compound & symmetry & case & theory & remark & result & lab value \\
\hline
Sc3InN4 & R-3m & - & DFT (LDA) & doubtful: it includes the strain energy of another functional's geometry & formation energy per atom -1.7 eV per atom & - \\
NbO5Ta & P2_1/m & neutral vacancy on the tantalum sublattice, 28-atom cell & DFT-PBEsol & - & net magnetic moment of the simulation cell (spin only) 5 μ_B; highest spin magnetic moment among all atomic sites 0.610 μ_B & - \\
Si4TaZr (110) & F222 & 6.4 Å film & PET-OMat-S (machine-learned potential) & - & surface energy 2.1 J m-2 & - \\
cubic AlN (110) & F-43m & 7.7 Å film & PBEsol+D3(BJ) & - & E_vac − E_VBM 5.5 eV & AlN (P63mc): ionisation energy 9.5 eV (air-exposed epitaxial film, unchanged after sputter and anneal, synchrotron ARUPS) \\
Al2InN3 & P6_3mc & nitrogen-site carbon (next to 1 Al and 3 In), 1 in 18 & DFT-PBE & doubtful: it includes the strain energy of another functional's geometry & substitution energy 3.6 eV & - \\
GeTe & - & (11-20) film, about 13 Å thick, with Sn for the outermost Ge & rev-vdW-DF2 & - & theoretical minimum direct band gap 0.260 eV & - \\
CTaW2 & R-3m & tantalum-site aluminum, 1 in 7 & DFT (r2SCAN) & - & cell parameter a 3.025 Å; unit-cell edge length c 21.07 Å; avg. dopant–NN distance (12 neighbors) 2.942 Å; volumetric strain based on volume per atom -0.893 % & - \\
MgO2Zn (11-20) & P3m1 & 8.2 Å film & HSE06@PBE & - & theoretical minimum direct band gap 3.910 eV & MgO2Zn (alloy, P63mc): band gap 4.5 eV (film) \\
Sb2O3 & Pccn & (001) surface, 8.1 Å film & DFT-PBE & doubtful: it includes the strain energy of another functional's geometry & surface energy 0.8 J m-2 & - \\
Sn3Si3N8 & P-6 & Bi substituting for Si, 1 in 6 & DFT (r2SCAN) & - & cell parameter a 8.385 Å; unit-cell edge length c 3.233 Å; avg. dopant–NN distance (4 neighbors) 2.158 Å; volumetric strain based on volume per atom 6.129 % & - \\
Fe3Ge2RuZn2 & I4mm & - & PET-OMat-S (machine-learned potential) & doubtful: the cell and its end members may not have kept one structure & alloy formation enthalpy from the P4/mmm parent compounds Ru2ZnGe and Fe2ZnGe 9.004 meV per atom & - \\
B4Co3Lu2Ru3 & Cmmm & - & DFT-PBE & - & theoretical electronic band gap 0.0 eV & - \\
Al2AsP (11-20) & R3m & 11.8 Å film & rev-vdW-DF2 & - & theoretical electronic band gap 1.1 eV & - \\
Ba3Al3SiGe2 & R32 & - & DFT-PBEsol & doubtful: it includes the strain energy of another functional's geometry & formation energy per atom -0.5 eV per atom & - \\
TiWMoC2 & R3m & neutral H interstitial, 35-atom cell, from the pure elements & DFT-PBEsol & - & defect formation energy -0.5 eV & - \\
O8Ti3Zr (010) & Cmmm & 9.8 Å film & hybrid DFT (HSE06) & - & E_vac − E_VBM 8.1 eV & - \\
Y2C electride & R-3m & (11-20) surface, 10.7 Å film & r2SCAN+rVV10 & - & WF 2.9 eV & Y2C (R-3m): work function 2.9 eV (polycrystal, photoelectron spectroscopy) \\
HfTiO4 & Pc & neutral Hf-on-Ti antisite, 24-atom cell & HSEsol & - & theoretical largest energy gap near the Fermi level 4.701 eV; theoretical HOMO-LUMO gap 4.701 eV & HfTiO4 (orthorhombic, Pbcn): optical gap 3.42 eV (film, annealed, indirect allowed transition, XPS Hf:Ti 0.38:0.62, optical absorption) \\
omega-phase Ti (10-10) & - & 5.1 Å film & DFT (r2SCAN) & - & WF 3.9 eV & Ti (P63/mmc): work function 4.33 eV (approximate) \\
FeMnNiPt (110) & P4mm & 11.4 Å film & DFT-PBEsol & - & average DOS within approximately ±0.2 eV of the Fermi level 0.814 states/eV per atom; spin polarisation of the electronic states near the Fermi level -40.54 %; highest spin magnetic moment among all atomic sites 3.873 μ_B & - \\
C3Ta2V & Immm & - & DFT (LDA) & - & cell parameter a 3.060 Å; lattice parameter b 4.335 Å; unit-cell edge length c 9.155 Å; calculated density 12.27 g/cm^3; average nearest-neighbor distance ⟨dNN⟩ 2.140 Å; shortest interatomic distance 2.127 Å & - \\
WSSe & R3m & sheet, 3 layers & DFT-PBE & doubtful & electron affinity χ 3.2 eV & - \\
Cu5Lu & F-43m & neutral vacancy on the lutetium sublattice, 24-atom cell, Cu-rich & DFT (r2SCAN) & - & defect formation energy 2.4 eV & - \\
Al2AsGa2N2P & P2 & - & DFT-PBE & - & formation energy per atom -0.4 eV per atom & - \\